{"compound": "Pt₃NiSi₄", "space_group": "Pm", "system": "-1% biaxial strain parallel to (001)", "method": "revPBE", "DOS within ~0.2 eV of E_F [states/eV per atom]": 0.277}
{"compound": "Zn4SiGe3N8", "space_group": "P1", "system": "+2.4% uniaxial strain along [010]", "method": "PBE", "m_h* (harmonic average over directions) [m_e]": 1.159, "E(ε) − E(0) [meV/atom]": 3.960, "uniaxial stress (tension positive) [GPa]": 4.417}
{"compound": "Cs₂Zn₃ZrF₁₂", "space_group": "R3̄m", "system": "+2.4% biaxial strain parallel to (0001)", "method": "PBE", "volume per atom [Å³/atom]": 18.4}
{"compound": "Sc3InGaN5", "space_group": "I4mm", "method": "PBEsol", "unit-cell parameter a [angstrom]": 3.162, "lattice constant c [angstrom]": 22.34, "calculated density [g/cm3]": 5.790, "⟨d_NN⟩ [angstrom]": 2.165, "minimum distance from Sc to its nearest neighbors [angstrom]": 2.123, "distance from Sc to its farthest first-shell neighbor [angstrom]": 2.338}
{"compound": "Ag₂CoSn", "space_group": "Fm3̄m", "method": "LDA", "remark": "doubtful", "ΔE_f [eV/atom]": 0.33}
{"compound": "YPb₂TaO₆", "space_group": "Amm2", "method": "r²SCAN+rVV10", "m_h* (harmonic average over directions) [m_e]": 0.682}
{"compound": "MnAu₂", "space_group": "I4/mmm", "method": "PBE", "DOS within ~0.2 eV of E_F [states/eV per atom]": 0.331, "⟨v_F⟩ [10⁵ m/s]": 7.850, "spin polarisation near the Fermi level [%]": -6.15, "maximum local spin moment [Bohr magnetons]": 3.879, "free-carrier plasma energy averaged over all directions [eV]": 6.393, "ħω_p,ab [eV]": 6.460, "experiment": "ordered moment = 3.04 μB (tetragonal, for Mn, 290 K)"}
{"compound": "ordered Mg₀.₅Zn₀.₅O", "space_group": "P3m1", "method": "LDA+U", "volume per atom [Å³/atom]": 11.5}
{"compound": "ordered Sn₀.₂₅Si₀.₇₅O₂", "space_group": "C2", "method": "PBE", "ΔE_f [eV/atom]": -2.35}
{"compound": "LaCuS₂", "space_group": "P2₁/c", "system": "under an applied pressure of 4 GPa", "method": "PBEsol", "m_h* (harmonic average over directions) [m_e]": 0.426}
{"compound": "HfTi₃AlN₃", "space_group": "P6̄m2", "method": "PBEsol", "unit-cell parameter a [angstrom]": 3.029, "lattice constant c [angstrom]": 23.54, "calculated density [g/cm3]": 6.944, "⟨d_NN⟩ [angstrom]": 2.196, "minimum distance from Hf to its nearest neighbors [angstrom]": 2.190, "distance from Hf to its farthest first-shell neighbor [angstrom]": 2.213}
{"compound": "CaTi₂GeO₆", "space_group": "Fm3̄m", "method": "PBEsol", "remark": "without LO-TO splitting", "ω_max(Γ) [cm⁻¹]": 884}
{"compound": "CdIn2Se4", "space_group": "C2", "method": "HSEsol", "remark": "doubtful: it includes the strain energy of another functional's geometry", "E − E(I4̄2m ordering) [meV/atom]": -3.906}
{"compound": "RuCo₂Cu", "space_group": "C2/m", "method": "PBEsol", "remark": "not the ground state", "ΔE_f [eV/atom]": 0.24}
{"compound": "AgBiO₂", "space_group": "C2/m", "method": "PBEsol", "volume per atom [Å³/atom]": 17.9}
{"compound": "Co3TlN", "space_group": "Pm-3m", "method": "PET-OMat-S (machine-learned potential)", "bulk modulus [GPa]": 181}
{"compound": "ZrSi", "space_group": "Cmcm", "method": "PBEsol", "DOS within ~0.4 eV of E_F [states/eV per atom]": 0.445}
{"compound": "Ca₂ZrSnO₆", "space_group": "P4/mmm", "method": "SevenNet-l3i5 (machine-learned potential)", "Voigt–Reuss–Hill shear modulus [GPa]": 80.83, "E_Hill [GPa]": 206.3, "second-order elastic constant C11 [GPa]": 256.9, "second-order elastic constant C12 [GPa]": 132.8, "second-order elastic constant C13 [GPa]": 74.62, "second-order elastic constant C33 [GPa]": 303.4}
{"compound": "WTaAg₂", "space_group": "Imm2", "system": "under an applied pressure of 3 GPa", "method": "r2SCAN", "volume per atom [Å³/atom]": 17.1}
{"compound": "NaLaZr₂O₆", "space_group": "Pmma", "system": "Pmma ordered phase, 67% dissimilar pairs", "method": "LDA", "remark": "doubtful: it includes the strain energy of another functional's geometry", "E − E(Imm2 ordering) [meV/atom]": -11.42}
{"compound": "Ca₂P", "space_group": "R3̄m", "method": "LAK", "computed band gap E_g [eV]": 0.00}
{"compound": "GeSb₂Se₄", "space_group": "I4̄m2", "method": "PBEsol", "volume per atom [Å³/atom]": 25.4}
{"compound": "NiSi2", "space_group": "Fm-3m", "system": "+3% uniaxial strain along [001]", "method": "LDA", "volume per atom [Å³/atom]": 12.9, "experiment": "unstrained NiSi2 (Fm-3m): volume = 13.17 Å³/atom (diffraction)"}
{"compound": "ordered PbHgSe₀.₅Te₁.₅", "space_group": "Cm", "method": "PBE", "minimum distance from Hg to its nearest neighbors [angstrom]": 2.713, "distance from Hg to its farthest first-shell neighbor [angstrom]": 2.921}